According to r2SCAN+rVV10, TaOBr3 in C2/m (remark: without LO-TO splitting) has a highest zone-center phonon of 448 cm⁻¹. According to r2SCAN, Pt5Pa in F-43m (remark: without LO-TO splitting) has a highest zone-center phonon of 273 cm⁻¹. At the r2SCAN level, PtMgSr in Pnma (remark: without LO-TO splitting) shows a highest zone-center phonon of 245 cm⁻¹. According to r2SCAN, Al4Pr3Si6 in P-3m1 (remark: without LO-TO splitting) has a highest zone-center phonon of 383 cm⁻¹. At the r2SCAN level, VBaAsO6 in P312 (remark: has imaginary modes; without LO-TO splitting) shows a highest zone-center phonon of 735 cm⁻¹. According to r2SCAN, natroxalate (Na2C2O4) (remark: without LO-TO splitting) has a highest zone-center phonon of 1657 cm⁻¹. When it is measured, the highest zone-centre phonon is 1643 cm⁻¹ (Raman microprobe). According to r2SCAN+rVV10, Ag3NbSe4 in P-43m (remark: without LO-TO splitting) has a highest zone-center phonon of 281 cm⁻¹. At the r2SCAN level, Ti2Mn2CoS8 in C2/m (remark: without LO-TO splitting) shows a highest zone-center phonon of 362 cm⁻¹. According to r2SCAN, V3GaO9 in C2/c (remark: without LO-TO splitting) has a highest zone-center phonon of 1043 cm⁻¹. At the r2SCAN level, Ca2LaBiO6 in R-3 (remark: without LO-TO splitting) shows a highest zone-center phonon of 621 cm⁻¹. According to r2SCAN, NbLaSr2O6 in P21/c (remark: without LO-TO splitting) has a highest zone-center phonon of 745 cm⁻¹. According to r2SCAN+rVV10, SnAg3Cl8 in C222 (remark: without LO-TO splitting) has a highest zone-center phonon of 304 cm⁻¹. At the r2SCAN level, NbAlBa2O6 in Fm-3m (remark: without LO-TO splitting) shows a highest zone-center phonon of 761 cm⁻¹. At the r2SCAN level, MnMgBaS3 in Cmcm (remark: without LO-TO splitting) shows a highest zone-center phonon of 354 cm⁻¹. According to r2SCAN, holmium gallium garnet (Ga5Ho3O12) (remark: without LO-TO splitting) has a highest zone-center phonon of 754 cm⁻¹. According to r2SCAN, Ba2YBiO6 in R-3 (remark: without LO-TO splitting) has a highest zone-center phonon of 691 cm⁻¹.